Simulation summary

Formula; Symmetry; Theory; ΔHf [eV atom⁻¹]; expt.
Tl2CuBeF6; C2/c; r²SCAN; -2.4; -
ZnSiAs2; P-4m2; r²SCAN; -0.2; ZnSiAs2 (I-42d): formation enthalpy -92.9 kJ/mol
TlLaHf2S6; Pmn21; r2SCAN+rVV10; -1.8; -
Fe5AsS4; P4/n; r2SCAN+rVV10; -0.4; -
Cs2KAlSb2; Ibam; PBE; -0.5; -
LaRh4In4; P4/nmm; r²SCAN; -0.6; -
YZn3; Pnma; PBE; -0.4; formation enthalpy -160 kJ/mol (give or take 0.02, extrapolated from higher temperatures, at 298 K, from the vapour pressure of zinc)
Mg3Ru5PdSn3; Imm2; r²SCAN; -0.2; -
Mg3H(BH4)5; Cc; r²SCAN; -0.2; -
Ca3BN3; P4/mmm; PBE; -1.1; -
ZrPdSn; F-43m; PBE; -0.8; -
Cs2CuAlCl6; I-42m; r2SCAN+rVV10; -1.8; -